First-principles data

We ran DFT (PBEsol) on trigonal TiMo3C2Ge2 (No. 156) (same cell size and shape as Nb3TiC2Ge2) and found that its 300 K lattice-scattering resistivity in the basal plane is 28.92 μΩ·cm, its c-axis electron-phonon resistivity at 300 K is 58.93 μΩ·cm, its λe-ph is 0.608 and its electron mean free path λ (300 K) is 4.124 nm.
When tetragonal PdPtAgTa (No. 119) is calculated with r2SCAN meta-GGA, the 300 K lattice-scattering resistivity in the basal plane is 40.19 μΩ·cm, the c-axis electron-phonon resistivity at 300 K is 145.8 μΩ·cm, the λe-ph is 0.644 and the electron mean free path λ (300 K) is 3.432 nm.
When hexagonal SnMo4GeC2 (No. 187) (same cell size and shape as Mo4AlGeC2) is calculated with r2SCAN meta-GGA, the 300 K lattice-scattering resistivity in the basal plane is 32.76 μΩ·cm, the c-axis electron-phonon resistivity at 300 K is 146.4 μΩ·cm, the λe-ph is 0.849 and the electron mean free path λ (300 K) is 2.717 nm.
We ran r2SCAN meta-GGA on hexagonal PdSrP (No. 194) and found that its 300 K lattice-scattering resistivity in the basal plane is 18.15 μΩ·cm, its λe-ph is 0.486 and its electron mean free path λ (300 K) is 7.008 nm.
When trigonal Ru3W2Ta4 (No. 164) is calculated with r2SCAN meta-GGA, the 300 K lattice-scattering resistivity in the basal plane is 65.44 μΩ·cm, the c-axis electron-phonon resistivity at 300 K is 40.72 μΩ·cm, the λe-ph is 0.878 and the electron mean free path λ (300 K) is 2.409 nm.
We ran DFT (PBEsol) on Cd3Pd (I4/mmm) and found that its 300 K lattice-scattering resistivity in the basal plane is 6.232 μΩ·cm, its c-axis electron-phonon resistivity at 300 K is 8.899 μΩ·cm, its λe-ph is 0.303 and its electron mean free path λ (300 K) is 16.00 nm.
We ran DFT (PBEsol) on hexagonal Zr2NS (No. 194) (same cell size and shape as Zr2CS) and found that its 300 K lattice-scattering resistivity in the basal plane is 18.84 μΩ·cm, its c-axis electron-phonon resistivity at 300 K is 43.40 μΩ·cm, its λe-ph is 0.554 and its electron mean free path λ (300 K) is 5.377 nm.
When rhombohedral CuSr (No. 166) is calculated with DFT (PBEsol), the 300 K lattice-scattering resistivity in the basal plane is 12.51 μΩ·cm, the c-axis electron-phonon resistivity at 300 K is 10.50 μΩ·cm, the λe-ph is 0.147 and the electron mean free path λ (300 K) is 17.99 nm.
We ran r2SCAN meta-GGA on trigonal AlYSi2 (No. 164) and found that its 300 K lattice-scattering resistivity in the basal plane is 18.80 μΩ·cm, its c-axis electron-phonon resistivity at 300 K is 94.52 μΩ·cm, its λe-ph is 0.385 and its electron mean free path λ (300 K) is 9.273 nm.
We ran r2SCAN meta-GGA on SrSi2 (P63mc) (on the lattice of BaSi2) (remark: doubtful) and found that its 300 K lattice-scattering resistivity in the basal plane is 57.14 μΩ·cm, its c-axis electron-phonon resistivity at 300 K is 34.56 μΩ·cm, its λe-ph is 0.131 and its electron mean free path λ (300 K) is 23.46 nm.
We ran r2SCAN meta-GGA on AlIr2Sn2 (P-3m1) and found that its 300 K lattice-scattering resistivity in the basal plane is 10.19 μΩ·cm, its c-axis electron-phonon resistivity at 300 K is 24.14 μΩ·cm, its λe-ph is 0.220 and its electron mean free path λ (300 K) is 17.21 nm.
We ran r2SCAN meta-GGA on Rh3In (I4/mmm) and found that its 300 K lattice-scattering resistivity in the basal plane is 46.38 μΩ·cm, its c-axis electron-phonon resistivity at 300 K is 51.98 μΩ·cm, its λe-ph is 0.401 and its electron mean free path λ (300 K) is 7.073 nm.
When trigonal Co2TiP2 (No. 164) is calculated with r2SCAN meta-GGA, the 300 K lattice-scattering resistivity in the basal plane is 29.96 μΩ·cm, the c-axis electron-phonon resistivity at 300 K is 24.58 μΩ·cm, the λe-ph is 0.365 and the electron mean free path λ (300 K) is 4.671 nm.
When hexagonal RhSc3Y3Si2 (No. 189) is calculated with DFT (PBEsol) (remark: doubtful), the 300 K lattice-scattering resistivity in the basal plane is 337.8 μΩ·cm, the c-axis electron-phonon resistivity at 300 K is 259.8 μΩ·cm, the λe-ph is 0.890 and the electron mean free path λ (300 K) is 1.021 nm.
We ran r2SCAN meta-GGA on tetragonal Al6AgLa (No. 123) and found that its 300 K lattice-scattering resistivity in the basal plane is 22.34 μΩ·cm, its c-axis electron-phonon resistivity at 300 K is 41.17 μΩ·cm, its λe-ph is 0.328 and its electron mean free path λ (300 K) is 9.836 nm.
We ran DFT (PBEsol) on rhombohedral Sc3S2 (No. 166) (under uniaxial strain of +2.4% in the [0001] direction) and found that its 300 K lattice-scattering resistivity in the basal plane is 101.8 μΩ·cm, its c-axis electron-phonon resistivity at 300 K is 65.58 μΩ·cm, its λe-ph is 0.397 and its electron mean free path λ (300 K) is 2.606 nm.
When NbSiAs (P4/nmm) is calculated with DFT (PBEsol) (remark: doubtful), the 300 K lattice-scattering resistivity in the basal plane is 36.21 μΩ·cm, the c-axis electron-phonon resistivity at 300 K is 47.24 μΩ·cm, the λe-ph is 0.174 and the electron mean free path λ (300 K) is 13.33 nm. Experimentally, it has a resistivity of 410 μΩ cm (300 K).
When tetragonal LaMg2Si2 (No. 123) is calculated with r2SCAN meta-GGA, the 300 K lattice-scattering resistivity in the basal plane is 17.32 μΩ·cm, the c-axis electron-phonon resistivity at 300 K is 35.65 μΩ·cm, the λe-ph is 0.270 and the electron mean free path λ (300 K) is 11.67 nm.
We ran DFT (PBEsol) on hexagonal Rh (No. 194) (+2% biaxial strain in (0001), no Poisson relaxation) and found that its 300 K lattice-scattering resistivity in the basal plane is 9.386 μΩ·cm, its c-axis electron-phonon resistivity at 300 K is 8.633 μΩ·cm, its λe-ph is 0.459 and its electron mean free path λ (300 K) is 5.049 nm. In the lab, unstrained Rh (Fm-3m) shows a resistivity of 4.51 μΩ cm (293 K, cold worked), a resistivity of 4.33 μΩ cm (273 K) and an electron–phonon coupling constant of 0.27 (empirical, from tunnelling, Tc and specific heat).
When NbW3 (P42/mmc) is calculated with r2SCAN meta-GGA, the 300 K lattice-scattering resistivity in the basal plane is 31.07 μΩ·cm, the c-axis electron-phonon resistivity at 300 K is 31.14 μΩ·cm, the λe-ph is 0.658 and the electron mean free path λ (300 K) is 4.632 nm.
When hexagonal ScBe5 (No. 191) is calculated with DFT (PBEsol), the 300 K lattice-scattering resistivity in the basal plane is 12.29 μΩ·cm, the c-axis electron-phonon resistivity at 300 K is 9.773 μΩ·cm, the λe-ph is 0.323 and the electron mean free path λ (300 K) is 11.22 nm.
We ran r2SCAN meta-GGA on SrAu2Sn (R-3m) and found that its 300 K lattice-scattering resistivity in the basal plane is 17.13 μΩ·cm, its c-axis electron-phonon resistivity at 300 K is 194.6 μΩ·cm, its λe-ph is 0.772 and its electron mean free path λ (300 K) is 6.559 nm.
We ran r2SCAN meta-GGA on tetragonal Cu2CaSiAs (No. 107) and found that its 300 K lattice-scattering resistivity in the basal plane is 12.11 μΩ·cm, its c-axis electron-phonon resistivity at 300 K is 14.36 μΩ·cm, its λe-ph is 0.227 and its electron mean free path λ (300 K) is 15.60 nm.
When cubic Pt (No. 225) (under uniaxial strain of +1% in the [111] direction) is calculated with DFT (PBEsol), the 300 K lattice-scattering resistivity in the basal plane is 7.726 μΩ·cm, the c-axis electron-phonon resistivity at 300 K is 8.236 μΩ·cm, the λe-ph is 0.538 and the electron mean free path λ (300 K) is 5.898 nm. When unstrained Pt (Fm-3m) is measured, the resistivity is 10.6 μΩ cm (wire), the resistivity is 11 μΩ cm (bulk) and the electron–phonon coupling constant is 0.6 (empirical, from tunnelling, Tc and specific heat).
We ran r2SCAN meta-GGA on tetragonal CuAuSrGe2 (No. 119) and found that its 300 K lattice-scattering resistivity in the basal plane is 23.03 μΩ·cm, its c-axis electron-phonon resistivity at 300 K is 11.55 μΩ·cm, its λe-ph is 0.489 and its electron mean free path λ (300 K) is 8.268 nm.
We ran r2SCAN meta-GGA on Ag2NiAl3 (P4/mmm) (on the lattice of Rh2NiAl3) and found that its 300 K lattice-scattering resistivity in the basal plane is 5.103 μΩ·cm, its c-axis electron-phonon resistivity at 300 K is 5.720 μΩ·cm, its λe-ph is 0.213 and its electron mean free path λ (300 K) is 30.22 nm.
When tetragonal Ga2Ir2La (No. 139) is calculated with r2SCAN meta-GGA, the 300 K lattice-scattering resistivity in the basal plane is 33.97 μΩ·cm, the c-axis electron-phonon resistivity at 300 K is 12.25 μΩ·cm, the λe-ph is 0.332 and the electron mean free path λ (300 K) is 7.629 nm.
When hexagonal CdTi4C2P (No. 187) (same cell size and shape as Ti4InC2P) is calculated with r2SCAN meta-GGA, the 300 K lattice-scattering resistivity in the basal plane is 20.26 μΩ·cm, the c-axis electron-phonon resistivity at 300 K is 210.0 μΩ·cm, the λe-ph is 0.367 and the electron mean free path λ (300 K) is 5.009 nm.
When TiZr2Si2 (P4/mbm) (on the lattice of TiTa2Si2) is calculated with DFT (PBEsol), the 300 K lattice-scattering resistivity in the basal plane is 31.74 μΩ·cm, the c-axis electron-phonon resistivity at 300 K is 27.72 μΩ·cm, the λe-ph is 0.398 and the electron mean free path λ (300 K) is 4.109 nm.
When trigonal Ti3W2Ta4 (No. 164) (same cell size and shape as Ta4W2Mo3) is calculated with r2SCAN meta-GGA, the 300 K lattice-scattering resistivity in the basal plane is 41.28 μΩ·cm, the c-axis electron-phonon resistivity at 300 K is 47.64 μΩ·cm, the λe-ph is 0.964 and the electron mean free path λ (300 K) is 1.936 nm.
We ran r2SCAN meta-GGA on fluorite-type CoSi2 (Fm-3m) (+2% biaxial strain in the (001) plane, other dimensions held) and found that its 300 K lattice-scattering resistivity in the basal plane is 10.24 μΩ·cm, its c-axis electron-phonon resistivity at 300 K is 10.66 μΩ·cm, its λe-ph is 0.420 and its electron mean free path λ (300 K) is 9.790 nm. Experimentally, unstrained CoSi2 (Fm-3m) has a resistivity of 15 μΩ cm (single crystal, 298 K, high residual resistivity from defects). Experimentally, unstrained CoSi2 (fluorite, Fm-3m) has a resistivity of 15 μΩ cm (298 K, approximate).
When ZrGa2Al (P4/mmm) is calculated with r2SCAN meta-GGA, the 300 K lattice-scattering resistivity in the basal plane is 13.78 μΩ·cm, the c-axis electron-phonon resistivity at 300 K is 15.62 μΩ·cm, the λe-ph is 0.627 and the electron mean free path λ (300 K) is 6.747 nm.